First-principles data

[RPBE] C15 ErPt2: formation energy = -1.09 eV/atom; vs experiment: formation enthalpy -1.117 eV/atom (powder, direct synthesis calorimetry)
[RPBE] half-Heusler TiPtSn (space group F-43m, #216): formation energy = -0.81 eV/atom
[RPBE] monoclinic Sr2CaWO6: formation energy = -2.63 eV/atom
[HSE] thallous oxide (Tl2O) (space group R-3m, #166): formation energy = -0.50 eV/atom; vs experiment: formation enthalpy -41.9 kcal/mol (298 K)
[revPBE] La5Ge3 (space group P63/mcm, #193): formation energy = -0.70 eV/atom
[GGA-PBEsol] KCu3S2 (space group C2/m, #12): formation energy = -0.50 eV/atom
[GGA-PBE] Ba2TiO4 (space group P21/c): formation energy = -3.03 eV/atom; vs experiment: formation enthalpy -2243 kJ/mol, or -3.321 eV per atom
[rev-vdW-DF2] α-manganese(II) molybdate (space group C2/m, #12): formation energy = -1.94 eV/atom; vs experiment: formation enthalpy -290.7 kcal/mol (298 K)